Simulation summary

Formula & Symmetry & Case & Theory & Remark & Result & experiment \\
\hline
HfTaNbC3 & P3m1 & - & PBE & - & volume per atom 11.6 Å3/atom & - \\
Ag1 F6 Fe1 Hg1 & P$\bar{3}$1c & - & r2SCAN & - & net spin moment 0.00 μB/atom & - \\
Al3 Cu1 Ni2 & Pm & - & EAM (force field) & doubtful: it relaxed to a cell whose proportions differ from the given one's by over 8% & lowest zone-center optical phonon frequency (negative if imaginary) 80.92 cm⁻¹ & - \\
H4 Mg1 Sr1 & Cmc2$_{1}$ & at p = 2 GPa & SevenNet-l3i5 (machine-learned potential) & - & volume per atom 12.0 Å3/atom & - \\
TaNbS5 & Pmm2 & - & MACE-MPA-0 (machine-learned potential) & - & formation energy -0.58 eV per atom & - \\
Sc3FeC4 & Immm & - & PBEsol & - & net spin moment 0.06 μB/atom & - \\
Ba2SrZr3O9 & Pmm2 & - & rigid-ion Morse (force field) & doubtful & arithmetic mean of the Voigt and Reuss shear moduli 102.5 GPa; modulus of elasticity (Hill average) 258.5 GPa; Hill-averaged Poisson ratio 0.262; polycrystalline longitudinal sound velocity 7.336 km/s; polycrystalline transverse sound velocity 4.169 km/s; Debye temperature (elastic) 564.0 K & - \\
Ga3 Ni2 & P$\bar{3}$m1 & - & PET-OMAD-S (machine-learned potential) & - & volume per atom 13.5 Å3/atom & volume 13.89 Å³/atom (diffraction) \\
Ni2 Pd1 Pt1 & I$\bar{4}$m2 & - & EAM (force field) & - & second-order elastic constant C$_{44}$ 79.98 GPa; Hill-averaged Poisson ratio 0.380; polycrystalline longitudinal sound velocity 4.479 km/s; polycrystalline transverse sound velocity 1.970 km/s; Debye temperature (elastic) 283.2 K & - \\
Co3 Ga10 Sc2 & P4/mbm & - & PBE & - & maximum site-projected spin moment 0.000 μB & - \\
GeHf5N8 & Pm & - & PBEsol & doubtful: it includes the strain energy of another functional's geometry & formation energy -1.27 eV per atom & - \\
C2 Cr1 Nb1 & P4/mmm & - & PBE & - & density of states within about 0.2 eV of the Fermi energy 0.486 states/eV per atom; mean Fermi velocity ⟨v$_{F}$⟩ 3.473 10⁵ m/s; spin polarization around the Fermi energy 40.67 %; maximum site-projected spin moment 2.386 μB & - \\
TiW2MoSi8 & Cmmm & - & SCAN & - & volume per atom 13.5 Å3/atom & - \\
Co1 Fe1 Ni2 & R$\bar{3}$m & - & PET-OMat-S (machine-learned potential) & - & volume per atom 11.0 Å3/atom & - \\
C2 Si1 V1 & P6$_{3}$mc & -0.75% uniaxial deformation along [1$\bar{1}$00] & r2SCAN+rVV10 & - & calculated E$_{g}$ 0.00 eV & - \\
N1 Sc1 & P6$_{3}$mc & lattice fixed to that of InN & PBE & - & average nearest-neighbour interatomic distance 2.174 Å; Sc-site bond length averaged over the 4 nearest neighbours 2.187 Å & - \\
Mo1 Si4 Ta1 Ti2 & Pmm2 & - & LDA & - & volume per atom 14.5 Å3/atom & - \\
Co3 O12 Re1 Sr4 & P4/mmm & - & PBE+U & - & maximum site-projected spin moment 2.970 μB & - \\
Si3Ge5 & P-43m & - & HSE06 & - & calculated lowest direct band-gap energy E$_{dir}$ 1.093 eV & - \\
S1 Se3 W2 & C2/m & sheared by +1.5% between the [010] and [100] axes & GFN1-xTB (tight binding) & - & harmonic mean of the directional hole effective masses 0.762 m0; energy difference ΔE with respect to the unstrained lattice 0.226 meV/atom; stress in shear 0.260 GPa & - \\
fcc In & - & - & vdW-DF-cx & - & calculated E$_{g}$ 0.00 eV & In (phase not stated): band gap 0 eV (a metal, no gap) \\
filled skutterudite SrFe$_{4}$Sb$_{12}$ & - & - & PBE & - & unit-cell edge length a 9.218 Å; volumetric mass density 7.513 g cm⁻³; average nearest-neighbour interatomic distance 2.618 Å & a = 9.178 Å (filled skutterudite) \\
Bi2 Ge2 S1 Se1 Te3 & Cm & at p = 4 GPa & PBE & doubtful: the gap is so narrow that the bands may be crossed or inverted & calculated lowest direct band-gap energy E$_{dir}$ 0.256 eV & - \\
Pt3Pd3GeSi2 & Amm2 & - & PBEsol & - & volume per atom 14.4 Å3/atom & - \\
Ge1 Hf1 O7 Sc2 & Cmc2$_{1}$ & lattice fixed to that of Sc$_{2}$TiGeO$_{7}$ & PBE & - & average nearest-neighbour interatomic distance 1.947 Å; Hf-site bond length averaged over the 5 nearest neighbours 2.028 Å & - \\
Al1 N2 Sc1 & I$\bar{4}$2d & - & PET-MAD-S 1.6+D3(BJ) (machine-learned potential) & - & volume per atom 12.2 Å3/atom & - \\
Li2 O5 Sn2 & Ccc2 & +1.5% uniaxial deformation along [010] & MACE-MPA-0 (machine-learned potential) & - & energy difference ΔE with respect to the unstrained lattice 0.690 meV/atom; uniaxial tensile stress (negative in compression) 0.964 GPa & - \\
Gd1 Pt2 Sn2 Y1 & R3m & - & PBEsol & - & volume per atom 23.8 Å3/atom & - \\
As1 Si1 Ta1 & P4/nmm & +1% (001) biaxial strain & PET-OMAD-S (machine-learned potential) & - & energy difference ΔE with respect to the unstrained lattice 2.838 meV/atom; mean in-plane stress σ$_{∥}$ (positive = tensile) 2.802 GPa & - \\
Nb1 O8 Ti1 V2 & Cmmm & -0.5% (001) biaxial strain & PET-OMat-S (machine-learned potential) & - & volume per atom 11.0 Å3/atom & - \\
B2 TiRu & Pm$\bar{3}$m & at p = 6 GPa & PBEsol & - & unit-cell edge length a 3.020 Å; volumetric mass density 8.980 g cm⁻³; average nearest-neighbour interatomic distance 2.615 Å; shortest Ru–neighbor distance in the first coordination shell 2.615 Å; longest Ru–neighbour distance in the first coordination sphere 2.615 Å; relative change in volume ΔV/V$_{0}$ -2.413 % & TiRu (CsCl type, Pm-3m) at ambient pressure: a = 3.06 Å \\
Al1 Cr1 Fe1 Zn1 & P4mm & - & PBE+rVV10L & - & formation energy 0.04 eV per atom & - \\